First-principles data

DFT-r2SCAN predicts that a neutral Ni vacancy in tetragonal Mo2NiRu (I4/mmm, #139) has a vacancy-induced change in total magnetic moment of 0.00 Bohr magnetons.

r2SCAN+U gives orthorhombic Mg3VO4 (Cmmm, #65) a net magnetization of 0.00 μB/atom.

r2SCAN+rVV10 predicts that cubic BiIrSe (P2_13, #198) has a bulk modulus B0 of 135 GPa.

HSE06, as a correction to r2SCAN gives a (01-12) slab of rhombohedral K3Ir2H9 (R-3c, #167) a HSE06 ionization potential of 4.78 eV and an EA (HSE06) of 1.09 eV.

Experiment gives ThOTe (P4/nmm) a volume of 21.47 Å³/atom (diffraction). DFT-HSE06 gives ThOTe (P4/nmm) a mean atomic volume of 24.4 Å³/atom.

r2SCAN+rVV10 gives orthorhombic KCuO2 (Cmcm, #63) a computed energy gap of 1.25 eV.

DFT-HSE06 predicts that tetragonal BeGa2SiAs4 (I-4, #82) has a computed minimum direct band gap of 1.83 eV and a computed Eg (with SOC) of 1.58 eV.

DFT-r2SCAN gives orthorhombic IrSiP (Pmn2_1, #31) a crystal density of 9.16 g cm⁻³, an energy above the convex hull of competing phases of 82 meV per atom and a cohesion energy of 5.70 eV per atom.